We ran DFT (PBEsol) on monoclinic HfGeTi₂O₈ (space group P2) and found that its heat of formation is -2.9 eV atom⁻¹.
We ran DFT (PBE) on monoclinic Au₅Cu₃Sn₈ (space group C2/m) and found that its heat of formation is -0.1 eV atom⁻¹.
When Ag3CuAu2Sn2 (space group Pm) is calculated with vdW-DF-cx (remark: doubtful: it includes the strain energy of another functional's geometry), the heat of formation is 0.0 eV atom⁻¹.
When orthorhombic MnFePtNi (space group Pmm2) is calculated with PET-OMat-S (machine-learned potential), the heat of formation is -0.1 eV atom⁻¹.
We ran PET-OMat-S (machine-learned potential) on tetragonal AgLaW₂Se₈ (space group I4̄) and found that its heat of formation is -0.4 eV atom⁻¹.
When orthorhombic Nd₂Ni₇Si₄ (space group Pmn2₁) is calculated with DFT (PBE), the heat of formation is -0.7 eV atom⁻¹.
When monoclinic VHfS₄ (space group P2/m) is calculated with PBE+D3(BJ), the heat of formation is -1.3 eV atom⁻¹.
When rhombohedral AgNaCl₂ (space group R3̄m) is calculated with PBE+D3, the heat of formation is -1.2 eV atom⁻¹.
We ran DFT (r2SCAN) on tetragonal CuIn (space group P4/mmm) (initially P4/mmm) (remark: doubtful: it includes the strain energy of another functional's geometry) and found that its heat of formation is 0.1 eV atom⁻¹.
We ran DFT-LDA on hexagonal TiSi (space group P6₃/mmc) and found that its heat of formation is -0.4 eV atom⁻¹. As measured, TiSi (Pnma) has a formation enthalpy of -39.2 kcal/mol (298 K).
We ran DFT (PBE) on orthorhombic Ti₂NbNiSi₈ (space group Pmm2) and found that its heat of formation is -0.3 eV atom⁻¹.
We ran MACE-MPA-0 (machine-learned potential) on MnFePtPd (space group P4mm) (remark: not the ground state) and found that its heat of formation is -0.2 eV atom⁻¹.
When orthorhombic GeTeO₄ (space group Cmmm) is calculated with DFT (PBE), the heat of formation is -1.1 eV atom⁻¹.
We ran MACE-MPA-0 (machine-learned potential) on TiMoRu3Ni3 (space group P4mm) and found that its heat of formation is -0.2 eV atom⁻¹.
When L12 PdAu₃ (space group Pm3̄m) is calculated with DFT (PBEsol), the heat of formation is -0.1 eV atom⁻¹. In the lab, PdAu3 (alloy, Fm-3m) shows a formation enthalpy of -32 kJ/mol (298 K, direct reaction calorimetry).
We ran PBE+U on triclinic NaNiOF₂ (space group P1̄) and found that its heat of formation is -1.9 eV atom⁻¹.
We ran DFT (r2SCAN) on Zn3Al2SnO8 (space group Cm) and found that its heat of formation is -2.2 eV atom⁻¹.
When monoclinic Cu₂InScO₄ (space group P2/m) is calculated with DFT (r2SCAN), the heat of formation is -2.0 eV atom⁻¹.
We ran MACE-MPA-0 (machine-learned potential) on rhombohedral CrPbSTe (space group R3m) (remark: not the ground state; doubtful: it relaxed to a cell whose proportions differ from the given one's by over 8%) and found that its heat of formation is -0.3 eV atom⁻¹.
When monoclinic Sn₄S₂TeSe (space group Pm) is calculated with DFT-LDA (remark: doubtful: it includes the strain energy of another functional's geometry), the heat of formation is -0.4 eV atom⁻¹.
We ran DFT (PBEsol) on MgCdZn2O4 (space group P-42m) (remark: doubtful: it includes the strain energy of another functional's geometry) and found that its heat of formation is -1.6 eV atom⁻¹.
We ran RPBE on MnFe7 (space group Cmmm) (remark: doubtful: it includes the strain energy of another functional's geometry) and found that its heat of formation is 0.1 eV atom⁻¹.
We ran DFT-LDA on Ge2SbGaTe5 (space group P3m1) and found that its heat of formation is -0.1 eV atom⁻¹.
We ran WC on trigonal Pt₂Ni₃Ge₂Si₃ (space group P3m1) (remark: doubtful: it includes the strain energy of another functional's geometry) and found that its heat of formation is -0.1 eV atom⁻¹.
We ran PET-MAD-S 1.6 (machine-learned potential) on rhombohedral ordered Al₀.₈Ga₀.₂N (space group R3̄m) and found that its heat of formation is -1.2 eV atom⁻¹.
We ran DFT (r2SCAN) on monoclinic Ba₂HgO₃ (space group C2/c) (remark: doubtful: it includes the strain energy of another functional's geometry) and found that its heat of formation is -2.0 eV atom⁻¹.
When MoWSSe3 (space group P3m1) is calculated with DFT-LDA (remark: doubtful: it includes the strain energy of another functional's geometry), the heat of formation is -0.7 eV atom⁻¹.
When hexagonal SbBN₂ (space group P6̄2m) is calculated with DFT (r2SCAN) (remark: doubtful: it includes the strain energy of another functional's geometry), the heat of formation is 0.4 eV atom⁻¹.
When monoclinic ordered Hf₀.₂₅Ti₀.₇₅Si (space group P2₁/m) (P21/m ordering, 40% unlike pairs) is calculated with DFT-LDA, the heat of formation is -0.9 eV atom⁻¹.
When PtSSe (space group P1) is calculated with DFT-LDA (remark: doubtful: it includes the strain energy of another functional's geometry), the heat of formation is -0.5 eV atom⁻¹.
We ran DFT (PBEsol) on orthorhombic IrHf₂NbO₈ (space group Cmm2) (remark: doubtful: it includes the strain energy of another functional's geometry) and found that its heat of formation is -2.6 eV atom⁻¹.
When orthorhombic HfZrTiO₆ (space group Imm2) is calculated with DFT (r2SCAN), the heat of formation is -3.5 eV atom⁻¹.